Simulation summary

| compound | space group | system | method | remark | result | expt. |
|---|---|---|---|---|---|---|
| ordered Cd0.5Zn0.5O | P-4m2 | +0.75% uniaxial strain along [100] | CHGNet 0.3.0 (machine-learned potential) | - | average volume per atom 14.6 Å3/atom | - |
| HfSn4S8Se2 | P3m1 | - | PET-MAD-S 1.6+D3(BJ) (machine-learned potential) | - | minimum optical phonon frequency ω_min at the Γ point (imaginary modes negative) 14.18 cm-1 | - |
| SnSi2Ge3 | I-4m2 | +1.5% biaxial strain in the (001) plane | GFN1-xTB (tight binding) | - | strain energy Es 3.264 meV atom⁻¹; average in-plane stress (tensile positive) 1.395 GPa | - |
| Ba3ZrSn2O9 | Pmmm | on the lattice of Pb3ZrSn2O9 | GGA-PBEsol | doubtful | direction-averaged hole mass mh (harmonic mean) 1.414 m_e | - |
| Ni5Te8 | P-3m1 | -0.8% biaxial strain in the (11-20) plane | GGA-PBE | - | lattice parameter a 7.812 angstrom; unit cell dimension c 5.295 angstrom; crystallographic density Dx 7.745 g/cm³; average nearest-neighbour interatomic distance 2.605 angstrom; shortest Te–X distance (X in the first shell) 2.594 angstrom; largest Te–ligand distance in the first coordination shell 2.658 angstrom | - |
| Zr4Al3C6 | P63/mmc | at 5 GPa | r²SCAN | - | volume change -2.261 % | - |
| ZrMoN2 | P-6m2 | - | GGA-PBE | - | average volume per atom 13.0 Å3/atom | - |
| YAlO3 | Imma | - | SevenNet-0 (machine-learned potential) | - | average volume per atom 10.4 Å3/atom | YAlO3 (P63/mmc): volume 12.34 Å³/atom (diffraction) |